DFT results

1. Y₂LiSi₂ (space group No. 127): HSE06 hybrid DFT volume 21.3 Å³ per atom
2. LaYPtZn (space group Amm2): optPBE-vdW volume 24.9 Å³ per atom
3. Ir₂Cu₂Pt (space group No. 12): PET-OMat-S (machine-learned potential) volume 13.9 Å³ per atom
4. K₂GaF₅ (space group No. 123): r²SCAN+D3(BJ)-ATM volume 16.6 Å³ per atom
5. NiAu₃ (space group No. 123): PET-OMat-S (machine-learned potential) volume 16.1 Å³ per atom
6. BaPd₂Sn (space group No. 166): GGA-PBEsol volume 25.1 Å³ per atom
7. cadmium(II) sulfide (space group No. 36): DFT-LDA volume 24.0 Å³ per atom [measured: CdS (F-43m): volume 24.81 Å³/atom (diffraction)]
8. alpha-lithium boronitride, at 5 GPa: SOGGA volume 8.6 Å³ per atom [measured: Li3BN2 (P42/mnm) at ambient pressure: volume 9.45 Å³/atom (diffraction)]
9. rubidium azide (space group No. 123): SevenNet-l3i5+D3(BJ) (machine-learned potential) volume 19.6 Å³ per atom
10. SrAg₂GaSn (space group No. 107): r2SCAN meta-GGA volume 23.7 Å³ per atom
11. SrLa₂S₂F₄ (space group No. 139), +0.5% biaxial strain in the (001) plane: GGA-PBEsol volume 17.7 Å³ per atom
12. TiP₂O₆F₂ (space group No. 164), -1.5% biaxial strain in the (0001) plane: optB88-vdW (remark: doubtful: it relaxed to a cell whose proportions differ from the given one's by over 8%) volume 12.2 Å³ per atom
13. 4H-zinc(II) sulfide (space group No. 186), -1% uniaxial strain along [11-20]: DFT-LDA volume 18.6 Å³ per atom [measured: unstrained ZnS (4-layer polytype, P63mc): volume 19.81 Å³/atom (diffraction)]
14. ordered InSe₀.₅S₀.₅ (space group No. 160): DFT-LDA volume 26.1 Å³ per atom
15. Pd₃Zn (space group No. 166): r2SCAN meta-GGA volume 14.5 Å³ per atom
16. TiSiS₄ (space group No. 141): GGA-PBEsol volume 18.8 Å³ per atom
17. AgBTeSe (space group I212121): DFT-LDA volume 20.6 Å³ per atom
18. LaMnAs (space group P4/nmm): r²SCAN+D3(BJ) (remark: doubtful) volume 22.1 Å³ per atom
19. Nb₃Mo₂WRu₃Ni₃ (space group No. 2): SevenNet-l3i5 (machine-learned potential) volume 14.7 Å³ per atom
20. BaFeRhP₂ (space group No. 119): HSE06 hybrid DFT volume 18.6 Å³ per atom
21. NaLi₂ScP₂ (space group No. 164): GGA-PBEsol volume 16.4 Å³ per atom
22. Te₂Se (space group No. 186), at 6 GPa: DFT-LDA volume 25.4 Å³ per atom
23. AgGaSSe (space group No. 24): DFT-LDA volume 22.0 Å³ per atom
24. SnPb₄Se₂Te₃ (space group No. 160): PET-OMAD-S (machine-learned potential) volume 30.9 Å³ per atom